DFT results

- CsCl-type ruthenium aluminide, +0.8% uniaxial strain along [001]: DFT-PBEsol V/N 13.2 A^3/atom; vs measured: unstrained RuAl (Pm-3m): volume 13.39 Å³/atom (diffraction)
- monoclinic Al₂TaNbS₈ (aluminum tantalum niobium sulfide) (space group No. 5), +3% biaxial strain in the (001) plane, other dimensions held: DFT-PBEsol effective mass of electrons 0.70 mₑ
- trigonal Zr₂SSe₃ (space group No. 164), P-3m1 order with 12% unlike pairs: rev-vdW-DF2 density 5.086 g/cc, mean distance to the closest neighbouring atom 2.651 Å, unit cell dimension a 3.741 Å, cell parameter along the c axis 24.32 Å
- orthorhombic intermetallic CoNiCu (space group No. 44): EAM (force field) wavenumber of the lowest-lying optical phonon at the Brillouin zone centre (negative if imaginary) 161.5 cm-1
- rhombohedral CdZnSeTe (space group No. 160), on the lattice of MgZnSeTe: PBE0@PBE computed band gap 2.36 eV
- cubic Y₄As₂Te₃ (space group No. 215): DFT-HSE06 computed minimum direct energy gap 0.617 eV
- MnFeGa2 (space group P4/mmm): MS2 DOS near E_F (about ±0.2 eV) 0.597 states/eV per atom, avg. Fermi velocity v_F 3.368 10⁵ m/s, spin polarisation in the vicinity of the Fermi level -55.05 %, maximum local spin moment 2.422 Bohr magnetons
- trigonal AuAlS₂ (gold aluminum sulfide) (space group No. 164): DFT-PBEsol E_f -0.42 eV per atom
- monoclinic Sn₂SeH₂ (space group No. 12): rev-vdW-DF2 E_f 0.01 eV per atom
- NiAs-type niobium monosulfide (space group No. 194), +3% biaxial strain in the (0001) plane: DFT-PBEsol V/N 15.7 A^3/atom; vs measured: unstrained NbS (P63/mmc): volume 15.42 Å³/atom (diffraction)
- rhombohedral Li₄NbCo₃O₈ (lithium niobium cobalt oxide) (space group No. 166): DFT-r2SCAN (remark: doubtful: so small a gap may close between the k-points) computed band gap 0.07 eV
- orthorhombic YSc₄N₅ (yttrium scandium nitride) (space group No. 71), +0.8% biaxial strain in the (001) plane: DFT-r2SCAN V/N 12.3 A^3/atom
- trigonal Mg₂AsCl (space group No. 156), +1.2% biaxial strain in the (0001) plane: MACE-MPA-0+D3(BJ) (machine-learned potential) V/N 23.1 A^3/atom
- monoclinic tungsten trioxide (space group No. 14), -2% biaxial strain in the (001) plane: PET-OMat-S (machine-learned potential) (remark: doubtful) E(ε) − E(0) 4.264 meV/atom, avg. in-plane stress (+ = tension) -2.481 GPa
- orthorhombic Sn₂CSi₅ (space group No. 35): DFT-PBEsol unit cell dimension a 7.545 Å, length of lattice vector b 7.758 Å, cell parameter along the c axis 5.526 Å, density 4.003 g/cc, mean distance to the closest neighbouring atom 2.199 Å, shortest C–X distance (X in the first shell) 1.981 Å
- rhombohedral InGaAl₂O₆ (indium gallium aluminum oxide) (space group No. 146), -1.2% biaxial strain in the (0001) plane: MACE-MPA-0 (machine-learned potential) E(ε) − E(0) 3.914 meV/atom, avg. in-plane stress (+ = tension) -5.359 GPa